DFT results

With rVV10, we obtain for SnAlCuSe4 (I-4) an atomic volume of 25.7 Å3/atom.
With GGA-PBEsol, we obtain for Mg2Zn3S4Se (I-4m2) an atomic volume of 21.1 Å3/atom.
Calculations on SnCu2BeSe4 (Fmm2) with r²SCAN yield an atomic volume of 21.5 Å3/atom.
Calculations on Ag3Na3As2 (R-3m) (+3.6% uniaxial strain parallel to [1-100]) with GGA-PBEsol yield an atomic volume of 22.9 Å3/atom.
Calculations on TaSn3SSe7 (P3m1) with rVV10 yield an atomic volume of 25.6 Å3/atom.
With r²SCAN, we obtain for NbW2ZrC4 (C2/m) (under biaxial strain of +0.8% in the (001) plane) an atomic volume of 11.3 Å3/atom.
With GGA-PBEsol, we obtain for W2TaBC (Pmc2_1) an atomic volume of 11.6 Å3/atom.
With r²SCAN, we obtain for As2Te3 (R-3c) an atomic volume of 30.5 Å3/atom. Experimentally, As2Te3 (C2/m) has a volume of 28.47 Å³/atom (diffraction).
With PET-MAD-S 1.6 (machine-learned potential), we obtain for K4Na2SbBi (P-6m2) an atomic volume of 38.8 Å3/atom.
With r2SCAN+D3(BJ), we obtain for laitakarite (Bi4Se3) (R-3m) (under biaxial strain of -1% in the (10-10) plane) an atomic volume of 30.3 Å3/atom. When unstrained Bi4Se3 (R-3m) is measured, the volume is 30.08 Å³/atom (diffraction).
With LDA, we obtain for Mg2STe (Pmc2_1) an atomic volume of 26.7 Å3/atom.
Calculations on Mg3CdIr4Rh4Al4 (P-43m) with r²SCAN yield an atomic volume of 14.1 Å3/atom.